DFT results

We ran PBE on a freestanding sheet of GeSb2Te4 (in-plane ε_xx = ε_yy = +3%) and found that its mean distance to the nearest neighbour is 3.015 Å, its height between the outermost atoms is 10.84 Å, its shortest distance from Te to its first shell of neighbours is 2.873 Å and its longest distance from Te to its first shell of neighbours is 3.340 Å.
We ran revPBE on Ta2S5 in Pmmn (remark: doubtful: it includes the strain energy of another functional's geometry) and found that its energy of formation is -0.7 eV/atom.
When TaMoCuAl5 in P4/mmm (-3% (001) biaxial strain) is calculated with r2SCAN, the lattice constant a is 3.673 Å, the lattice constant c is 8.472 Å, the density is 6.908 g/cm³, the mean distance to the nearest neighbour is 2.597 Å, the shortest distance from Ta to its first shell of neighbours is 2.597 Å and the longest distance from Ta to its first shell of neighbours is 2.895 Å.
When cubic TiC is calculated with LDA (VWN), the density of states within about 0.2 eV of the Fermi level is 0.152 states/eV per atom and the mean Fermi velocity is 5.567 10⁵ m/s.
As measured, unstrained CuAlO2 (R-3m) has a volume of 10.04 Å³/atom (diffraction). We ran rigid-ion Morse (force field) on CuAlO2 in Pna21 (+2% (010) biaxial strain) (remark: doubtful: it relaxed to a cell whose proportions differ from the given one's by over 8%) and found that its volume is 9 Å³/atom.
We ran PBE+D3(BJ) on InSb3Se3Te3 in R3m and found that its density is 6.428 g/cm³, its mean distance to the nearest neighbour is 2.909 Å, its lattice constant a is 4.157 Å, its lattice constant c is 56.96 Å and its mean distance from the In site to its 6 nearest neighbours is 2.977 Å.
When InP0.6As0.4 (alloy, F-43m) is measured, the band gap is 0.93 eV (film, 4 K, photoluminescence). We ran r2SCAN on ordered InP0.6As0.4 in R3m and found that its calculated band gap is 0.4 eV.
We ran PBEsol on Ag3Cu5O4 in Cm (-0.8% uniaxial strain parallel to [001]) and found that its calculated band gap is 0.3 eV.
We ran MACE-MPA-0 (machine-learned potential) on SnHf2SiO8 in Immm and found that its shear modulus (Hill average) is 97.44 GPa, its Young's modulus (Hill average) is 250.9 GPa, its Poisson's ratio (Hill average) is 0.287, its longitudinal speed of sound in a polycrystal is 6.528 km/s, its transverse speed of sound in a polycrystal is 3.566 km/s and its elastic Debye temperature is 525.9 K.
We ran LDA on a freestanding sheet of CoC2N2S2 (in-plane ε_xx = ε_yy = +1%) and found that its work function is 4.7 eV.
Measurements on Ge2Sb2Te5 (hexagonal) find an optical gap of 0.5 eV (degenerate p-type, Burstein-Moss shifted). When Ge2Sb2Te5 in Cm (-1.5% uniaxial strain parallel to [001]) is calculated with PBEsol, the calculated band gap is 0.0 eV.
We ran PET-OMAD-S (machine-learned potential) on Na3SbS3 in R3c and found that its shear modulus (Hill average) is 16.03 GPa, its Young's modulus (Hill average) is 39.94 GPa, its elastic constant C11 is 54.43 GPa, its elastic constant C12 is 20.64 GPa, its elastic constant C13 is 15.55 GPa and its elastic constant C33 is 32.79 GPa.
When Ga-III in I4/mmm is calculated with SCAN, the density of states within about 0.2 eV of the Fermi level is 0.345 states/eV per atom and the mean Fermi velocity is 17.35 10⁵ m/s.
We ran PBEsol on V2ZrSi2 in I4/mmm and found that its energy of formation is -0.7 eV/atom.
We ran rev-vdW-DF2 on TiMoS4 in P-6m2 (-1.5% uniaxial strain parallel to [1-100]) and found that its lattice constant a is 3.206 Å, its lattice constant c is 12.13 Å, its density is 4.141 g/cm³, its mean distance to the nearest neighbour is 2.409 Å, its shortest distance from S to its first shell of neighbours is 2.407 Å and its longest distance from S to its first shell of neighbours is 2.425 Å.
When a freestanding sheet of As is calculated with r2SCAN, the ionization energy is 5.7 eV.
We ran PBEsol on LaYGa2O6 in Fm-3m and found that its density is 6.845 g/cm³, its mean distance to the nearest neighbour is 2.074 Å, its lattice constant a is 7.660 Å and its mean distance from the Ga site to its 6 nearest neighbours is 1.915 Å.
We ran PET-OMat-S+D3(BJ) (machine-learned potential) on SnGeSSe3 in P3m1 (-0.8% (0001) biaxial strain) and found that its volume is 23 Å³/atom.
We ran PBE0@PBE on a freestanding sheet of Sb2SeTe2 (+1.5% uniaxial strain along the shortest lattice vector, other dimensions fixed) and found that its calculated smallest direct gap is 1.687 eV.
When WMo2N3 in C2/m (C2/m ordered phase, 50% dissimilar pairs) is calculated with PBEsol, the density of states within about 0.4 eV of the Fermi level is 0.451 states/eV per atom and the energy relative to the C2/m order with 33% unlike pairs is -1.060 meV/atom.
We ran HSE03 on GeSi3 in R3m (+1% biaxial strain in the (0001) plane) and found that its calculated smallest direct gap is 1.388 eV.
We ran PBEsol on RuNiBi2 in P-3m1 (+1.6% biaxial strain in the (0001) plane) and found that its density of states within about 0.2 eV of the Fermi level is 0.785 states/eV per atom.
When SnTe2 in P-3m1 is calculated with LDA, the volume is 29 Å³/atom.
Experiment gives Pd (Fm-3m) a C44 of 71.2 GPa (fcc, 0 K), a Poisson's ratio of 0.39 (296 K, annealed), a longitudinal speed of sound of 4540 m/s (fcc, 293 K), a transverse speed of sound of 1900 m/s, or 1.9 km/s (fcc) and a Debye temperature of 267 K. When fcc Pd is calculated with r2SCAN, the elastic constant C44 is 63.12 GPa, the Poisson's ratio (Hill average) is 0.397, the longitudinal speed of sound in a polycrystal is 4.519 km/s, the transverse speed of sound in a polycrystal is 1.869 km/s and the elastic Debye temperature is 255.4 K.
As measured, unstrained FeRh (CsCl structure, Pm-3m) has an ordered moment of 3 μB (for Fe, neutron scattering). When B2 FeRh in Pm-3m (-3% biaxial strain in the (001) plane) is calculated with PBE, the density of states within about 0.2 eV of the Fermi level is 0.993 states/eV per atom, the mean Fermi velocity is 3.081 10⁵ m/s, the spin polarisation near the Fermi level is -73.26 % and the largest spin moment on one atom is 3.094 μB.
We ran HSE06@PBE on Pb2AlNbO6 in P4/mmm ([110] axis strained by +3%, remaining dimensions unchanged) and found that its calculated band gap is 2.5 eV.
When CsLuS2 in P63/mmc is calculated with HSE06, the calculated band gap is 3.1 eV.
We ran PET-OMAD-S (machine-learned potential) on RhCu in R-3m (at a pressure of 12 GPa) and found that its volume is 12 Å³/atom.
We ran CHGNet 0.3.0 (machine-learned potential) on fluorite-type CoSi2 in Fm-3m (+2.4% uniaxial strain parallel to [111]) and found that its lowest optical phonon at the zone centre (negative if imaginary) is -127.4 cm⁻¹.
We ran PBEsol on Ag3AsO3 in R3c (-1% (0001) biaxial strain) and found that its strain normal to the (0001) plane is 1.107 %.
Measurements on unstrained LiInO2 (tetragonal, I41/amd) find a band gap of 4.0 eV (powder, UV-vis diffuse reflectance). We ran LDA on LiInO2 in I41/amd (+1.2% (001) biaxial strain) and found that its calculated band gap is 2.0 eV.
When Mg2SiGeO6 in Cm (+1.12% shear strain between [010] and [100]) is calculated with LDA (remark: doubtful), the hole mass (harmonic mean over directions) is 5.715 m_e.